DFT results

Crystal & Space group & experiment & Functional & Result \\
\hline
orthorhombic In2Te2S & Imm2 & - & HSE06 & total magnetic moment per atom 0.0 μB per atom \\
CdI2-type germanium diiodide & P-3m1 & band gap = 2.59 eV (optical measurement) & HSE06 & calculated minimum vertical gap between the valence and conduction bands 2.61 eV \\